DFT results

Compound  Space group  Case  measured  Method  Remark  Computed smallest valence-to-conduction band gap at the same k-point [eV]
BaS  P63/mmc  (11-20) surface, 10.9 Å film  bulk BaS (NaCl type, Fm-3m): smallest direct gap = 3.94 eV (single crystal, 2 K, direct gap at X point)  HSE06@PBE  -  2.790
rock-salt PbSe  Fm-3m  (001) surface, 15.4 Å film  bulk PbSe (rocksalt, Fm-3m): smallest direct gap = 0.29 eV (300 K)  DFT-HSE06  -  1.098
SnPt2S3Se3  Cm  sheet, 2 layers  -  HSE06@PBE  -  1.740
orthorhombic Nb₂O₅(010) surface  Pmmn, orthorhombic  19.3 Å film  bulk Nb2O5 (orthorhombic, Pbam): band gap = 3.5 eV  HSE06@PBE  -  3.839
cubic CsI  Fm3̄m, cubic  -  CsI (Pm-3m): band gap = 6.2 eV  HSE06@PBE  -  4.934
orthorhombic SiO₂  Pna2₁, orthorhombic  -  SiO2 (P42/mnm): optical gap = 8.75 eV (single crystal, 290 K, optical absorption threshold)  DFT-PBEsol  -  5.566
orthorhombic Al₅P₃As₂(100) surface  Imm2, orthorhombic  7.9 Å film  -  DFT-PBE  -  1.339
InAs  -  (110) film, about 9 Å thick, with Sb for the outermost As  -  HSE03  -  1.151
Al₂O₃  -  slab cut parallel to the (0001) plane, about 11 Å thick, with In for the outermost Al  -  DFT-PBEsol  -  2.096
orthorhombic ZnGeN₂  Pna2₁, orthorhombic  -  band gap = 3.3 eV (orthorhombic)  HSE06@PBE  -  3.005
trigonal ZrOS  P3m1, trigonal  -  -  HSE06@PBE  -  3.464
Rb2O  R-3m  (10-11) surface, 7.3 Å film  -  HSE06@PBE  -  1.731
rhombohedral Ca₂PI  R3̄m, rhombohedral  -  -  DFT-PBE  -  1.948
chalcopyrite AgAlS2  I-42d  (110) surface, 9.9 Å film  bulk AgAlS2 (I-42d): band gap = 3.13 eV (single crystal, room-temperature gap)  PBEsol+D3(BJ)  -  2.090
MoSeTe  P63mc  sheet, 3 layers  -  HSE06@PBE  doubtful: the step to a band edge, which was taken from another method's bands, may not hold here  0.790
rhombohedral Mg₂SSe(112̄0) surface  R3m, rhombohedral  8.3 Å film  -  HSE06@PBE  -  3.862
orthorhombic Ta₂O₅(010) surface  Cmmm, orthorhombic  19.5 Å film  bulk Ta2O5 (Amm2): band gap = 4.0 eV (powder, diffuse reflectance)  DFT-PBE  -  1.992
orthorhombic InBr  Cmcm, orthorhombic  -  smallest direct gap = 2.33 eV (2 K, polarised reflection)  HSE06@PBE  -  1.744
clinopyroxene MgGeO₃(001) surface  C2/c, monoclinic  7.7 Å film  bulk MgGeO3 (Pbca): optical gap = 5.68 eV (polycrystal, 295 K, diffuse reflectance)  HSE06@PBE  -  3.558
trigonal LaYO₃(112̄0) surface  P3m1, trigonal  7.6 Å film  -  HSE06@PBE  -  4.569
Zn2SSe  P63mc  (10-10) surface, 10.1 Å film  -  DFT (LDA)  -  1.537
Na2HgO2  I4/mmm  (110) surface, 4.9 Å film  -  PBE0@PBE  -  4.378
ZrO2  Pca21  -  ZrO2 (monoclinic, P21/c): smallest direct gap = 5.3 eV (electron energy loss spectroscopy)  PBE0@PBE  -  6.755
ScY2AlO6  P-6m2  (11-20) surface, 3.5 Å film  -  HSEsol  -  5.037
monoclinic Pb₂Bi₂Te₅(010) surface  Cm, monoclinic  9.5 Å film  -  DFT-PBE  doubtful: the gap is so narrow that the bands may be crossed or inverted  0.161
rhombohedral Al₂SeS  R3m, rhombohedral  2D sheet, 2 layers  -  PBE0@PBE  -  3.961
trigonal InGa₅As₆(101̄0) surface  P31m, trigonal  12.1 Å film  -  HSE06@PBE  -  1.784
AgBi2S3Br  P21/m  (010) surface, 10.0 Å film  -  rSCAN  -  1.439
tetragonal SnS₂(110) surface  I4̄2d, tetragonal  13.6 Å film  bulk SnS2 (CdI2 type, P-3m1): smallest direct gap = 2.88 eV (single crystal, forbidden direct transitions, optical absorption)  MS2  -  1.948
monoclinic PdPtCl₄  Pc, monoclinic  -  -  HSE06@PBE  -  2.349
hexagonal diamond Si(112̄0) surface  -  7.7 Å film, hydrogen-capped  bulk Si (Fd-3m): smallest direct gap = 3.48 eV  PBE0@PBE  -  3.272
monoclinic W₂MoS₄Se₂  Cm, monoclinic  2D sheet, 2 layers  -  DFT (LDA)  -  1.604